Simulation summary

At the DFT (PBEsol) level, Ru2FePd5 in I4/mmm (remark: not the ground state) shows a magnetic moment of 0.46 μ_B/atom.
According to HISS, HfFePt2 in P4/mmm has a magnetic moment of 0.68 μ_B/atom.
At the DFT (LDA) level, Fe1 Ni7 in Fm3̄m, No. 225 shows a magnetic moment of 0.86 μ_B/atom.
At the DFT (LDA) level, Br1 Cs2 F5 K1 Mo1 in I4mm, No. 107 (under biaxial strain of +3% in the (001) plane) shows a magnetic moment of 0.30 μ_B/atom.
At the DFT (r2SCAN) level, Cr2 Mn1 O6 Sn1 in R3, No. 146 shows a magnetic moment of 0.10 μ_B/atom.
At the r²SCAN+SOC level, Al1 Ir1 Nb1 Ti1 in F4̄3m, No. 216 (remark: not the ground state) shows a magnetic moment of 0.73 μ_B/atom.
At the hybrid DFT (HSE06) level, Gd3KNa2S6 in C2/m shows a magnetic moment of 1.75 μ_B/atom.
According to DFT (r2SCAN), TiAgCu in I4mm has a magnetic moment of 0.21 μ_B/atom.
At the MS0 level, Ag1 Gd1 Te2 in P4̄2₁m, No. 113 shows a magnetic moment of 0.00 μ_B/atom.
According to DFT (r2SCAN), Bi1 Gd2 O2 in I4/mmm, No. 139 ((001)-plane biaxial strain: +2%, cell clamped out of plane) has a magnetic moment of 2.80 μ_B/atom.
At the DFT (PBEsol) level, Fe1 Rh2 Sc3 in P4/mmm, No. 123 shows a magnetic moment of 0.03 μ_B/atom.
At the MGGAC level, Co1 Mn2 Pt1 in P4/mmm, No. 123 shows a magnetic moment of 2.36 μ_B/atom.
At the mTASK level, F6 Ga1 In1 Mn1 in P312, No. 149 (under biaxial strain of -3% in the (0001) plane) shows a magnetic moment of 0.56 μ_B/atom.
At the DFT (r2SCAN) level, Fe2 Mn1 Mo3 Nb3 W3 in Imm2, No. 44 (remark: doubtful) shows a magnetic moment of 0.25 μ_B/atom.
According to DFT (PBEsol), Ag1 Er1 S2 in R3̄m, No. 166 (fixed KErS₂ cell) has a magnetic moment of 0.74 μ_B/atom.
According to hybrid DFT (HSE06), Al1 Ni5 in Cmmm, No. 65 has a magnetic moment of 0.55 μ_B/atom.
At the PBEsol+U level, Ba1 Gd2 O3 in C2/m, No. 12 shows a magnetic moment of 0.00 μ_B/atom.
At the HISS level, F1 O4 Ru1 Sr1 in C2/m, No. 12 (fixed CaRuO₄F cell) shows a magnetic moment of 0.14 μ_B/atom.
At the AM05 level, Fe4 Nb1 Ru1 in F4̄3m, No. 216 shows a magnetic moment of 1.30 μ_B/atom.
At the DFT (PBEsol) level, Cr1 F6 Ge1 in R3̄, No. 148 shows a magnetic moment of 0.50 μ_B/atom.
According to WC, Au2 Cr1 O2 in P3̄m1, No. 164 (remark: doubtful: the k-mesh, or the interpolation on it, may be too coarse) has a magnetic moment of 0.54 μ_B/atom.
According to DFT (PBEsol), VS2 in R3m (-3.6% uniaxial strain along [1-100]) has a magnetic moment of 0.15 μ_B/atom.
At the vdW-DF-cx level, C2 Cd1 Ni1 O6 in R3̄, No. 148 (under biaxial strain of +2% in the (0001) plane) shows a magnetic moment of 0.20 μ_B/atom.
According to PBEsol+SOC, Cu1 Ni1 in Pmma, No. 51 (fixed PtCu cell) has a magnetic moment of 0.16 μ_B/atom.
According to OFR2, Ag1 Co2 Ru1 in P3m1, No. 156 (9 GPa) has a magnetic moment of 0.76 μ_B/atom.
At the hybrid DFT (HSE06) level, Au1 Cu4 Er1 in F4̄3m, No. 216 ((001)-plane biaxial strain: +2.4%, cell clamped out of plane) (remark: doubtful: the run may have ended in a false, metastable or unconverged electronic or spin state) shows a magnetic moment of 0.47 μ_B/atom.
According to optB88-vdW, Fe3Ge in Fm-3m (-1.2% uniaxial strain along [111]) has a magnetic moment of 1.28 μ_B/atom. In the lab, unstrained Fe3Ge (Fm-3m) shows a saturation moment per atom of 1.323 μB (saturation magnetisation).
At the HSE12s level, Gd3ZrO in P-4m2 shows a magnetic moment of 0.00 μ_B/atom.
At the r²SCAN+SOC level, L12 Fe₃Ga in Pm3̄m, No. 221 (under biaxial strain of -2% in the (001) plane) shows a magnetic moment of 1.82 μ_B/atom.
According to hybrid DFT (HSE06), Eu1 Ga1 Si1 Zn2 in I4mm, No. 107 has a magnetic moment of 1.41 μ_B/atom.
According to TPSS, Cr1 Ga1 Nb1 O8 V1 in Cm, No. 8 has a magnetic moment of 0.25 μ_B/atom.
At the PBEsol+SOC level, MnTe in F-43m (remark: not the ground state) shows a magnetic moment of 2.48 μ_B/atom.